{"compound": "rhombohedral Rh₂Pd₃", "space_group": "R3̄m", "system": "pressurized to 4 GPa", "method": "SG4", "cell volume per atom [Å³ per atom]": 13.9}
{"compound": "monoclinic NiAgCu₂", "space_group": "P2/m", "system": "biaxially strained by -1% in the (100) plane", "method": "LDA", "cell volume per atom [Å³ per atom]": 11.9}
{"compound": "tetragonal InAg₆Al", "space_group": "P4/mmm", "method": "GAM", "cell volume per atom [Å³ per atom]": 18.8}
{"compound": "trigonal Zr₃TiC₂Ga₂", "space_group": "P3m1", "method": "r2SCAN", "cell volume per atom [Å³ per atom]": 16.2}
{"compound": "SrGeP2O8", "space_group": "C2/m", "system": "-2.4% biaxial strain in the (001) plane", "experiment": "unstrained SrGeP2O8 (C2/c): volume 12.17 Å³/atom (293 K, diffraction)", "method": "PBEsol", "cell volume per atom [Å³ per atom]": 11.8}
{"compound": "orthorhombic C₂Si₃", "space_group": "Imma", "system": "pressurized to 3 GPa", "method": "PBEsol", "cell volume per atom [Å³ per atom]": 11.9}
{"compound": "monoclinic MnFeCo₂Pd₆", "space_group": "P2₁/m", "method": "PBEsol", "cell volume per atom [Å³ per atom]": 13.5}
{"compound": "tetragonal HfZrTi₆Mn₄", "space_group": "I4/mmm", "system": "pressurized to 10 GPa", "method": "r2SCAN", "cell volume per atom [Å³ per atom]": 14.4}
{"compound": "tetrataenite (NiFe)", "experiment": "volume 11.49 Å³/atom (diffraction)", "method": "PBEsol", "cell volume per atom [Å³ per atom]": 10.8}
{"compound": "tetragonal InPd₆Te", "space_group": "P4/mmm", "method": "PET-OMat-S (machine-learned potential)", "cell volume per atom [Å³ per atom]": 16.7}
{"compound": "Sn7Ge7Si2", "space_group": "P3m1", "system": "-1% biaxial strain in the (10-10) plane", "method": "PET-MAD-S 1.6 (machine-learned potential)", "cell volume per atom [Å³ per atom]": 27.5}
{"compound": "orthorhombic Mg₃MoN₃", "space_group": "Cmcm", "system": "biaxially strained by -0.8% in the (001) plane", "method": "PET-OMAD-S (machine-learned potential)", "remark": "doubtful: it relaxed to a cell whose proportions differ from the given one's by over 8%", "cell volume per atom [Å³ per atom]": 12.0}